DFT results

crystal, space group, case, theory, volume [Å³/atom], experimental value
Cr3Se4, "C2/m, No. 12", "AFM, alternating (010) planes", DFT-PBEsol, 17.6, -
GdAg2Zn9, "P63/mmc, No. 194", -, PBE+U, 16.6, -
LiPbTiH6, "F-43m, No. 216", +1% equibiaxial strain in (001), PET-OMat-S (machine-learned potential), 11.8, -
GaNbO4, "Cmmm, No. 65", under an applied pressure of 15 GPa, CHGNet 0.3.0 (machine-learned potential), 10.6, GaNbO4 (C2) at ambient pressure: volume = 12.59 Å³/atom (diffraction)